DFT results

At the SCAN level, NiCo₂Nb₃Si₃ [P3m1] shows a cell volume per atom of 15.1 Å³/atom.

According to DFT-PBEsol, ordered W₀.₇₅Mo₀.₂₅O₃ [I4mm] (-2.4% uniaxial deformation along [100]) has a cell volume per atom of 13.7 Å³/atom.

At the r²SCAN+D3(BJ) level, BiAgTe₂ [R3m] (remark: doubtful: it relaxed to a cell whose proportions differ from the given one's by over 8%) shows a cell volume per atom of 36.8 Å³/atom. Experimentally, BiAgTe2 (P-3m1) has a volume of 29.89 Å³/atom (diffraction).

According to DFT-PBEsol, Sc3Ni2Cd [P4/mmm] has a cell volume per atom of 17.2 Å³/atom.